Computed values

HSE06 gives monoclinic NaBa₂SrCaB₃N₆ (C2/m) a computed Eg^dir of 3.72 eV, a computed band gap in the presence of spin-orbit coupling of 3.40 eV, a crystal density of 3.98 g/cm^3 and a ΔE vs. competing phases of 14 meV per atom.
r²SCAN+U+rVV10 gives CuMoO4 (C2/m) a computed Eg^dir of 2.17 eV.
HSE06+D3 gives rhombohedral ZnBeTeSe (R3m) a computed Eg^dir of 2.59 eV, a computed band gap in the presence of spin-orbit coupling of 2.32 eV, a crystal density of 5.38 g/cm^3 and a ΔE vs. competing phases of 71 meV per atom.
HSE06 predicts that orthorhombic Na₂Ca(O₂)₂ (Fddd) has a computed Eg^dir of 4.06 eV, a crystal density of 2.45 g/cm^3 and a ΔE vs. competing phases of 42 meV per atom.
HSE06 gives CdO2 (Pnnm) a computed Eg^dir of 2.88 eV and a computed band gap in the presence of spin-orbit coupling of 2.68 eV.
HSE06+D3 gives cubic Cs3Sb (Fm-3m) a computed Eg^dir of 1.76 eV, a computed band gap in the presence of spin-orbit coupling of 1.46 eV, a crystal density of 4.87 g/cm^3 and a ΔE vs. competing phases of 7 meV per atom. In experiments on it, the band gap is 1.6 eV (DO3) and the density is 4.4 g/cm³ (cubic). In experiments on Cs3Sb (alloy, Fd-3m), the band gap is 1.6 eV (300 K).
HSE06 predicts that La3Sc5O12 (Pm) has a computed Eg^dir of 5.81 eV, a computed band gap in the presence of spin-orbit coupling of 5.80 eV, a crystal density of 5.40 g/cm^3 and a ΔE vs. competing phases of 59 meV per atom.
PBE0 predicts that tetragonal Tl₃PaF₈ (I4/mcm) has a computed Eg^dir of 5.41 eV and a crystal density of 6.99 g/cm^3.
HSE06 gives triclinic B₇AsO₁₂ (P1̄) a computed Eg^dir of 6.73 eV.
HSE06 predicts that orthorhombic Mo₃Sb₂O₁₂ (Pbcn) has a computed Eg^dir of 3.88 eV.
HSE06 gives MgZn2O3 (P63mc) a computed Eg^dir of 3.14 eV. Experiment gives MgZn2O3 (alloy, P63mc) a band gap of 3.99 eV (film, optical transmission).
r²SCAN+rVV10 gives tetragonal HgZnSi₂As₄ (I4̄) a computed Eg^dir of 1.11 eV.
HSE06 gives SnGeClF3 (Aem2) a computed Eg^dir of 4.73 eV and a computed band gap in the presence of spin-orbit coupling of 4.50 eV.
HSE06 gives monoclinic Ba₁₁Sb₄Te₅ (Cc) a computed Eg^dir of 1.69 eV and a computed band gap in the presence of spin-orbit coupling of 1.53 eV.
PBE0 predicts that orthorhombic CsAg₂I₃ (Pnma) has a computed Eg^dir of 4.09 eV and a crystal density of 4.70 g/cm^3.
HSE06 gives orthorhombic ZrSnSeS₂ (Pnma) a computed Eg^dir of 1.25 eV.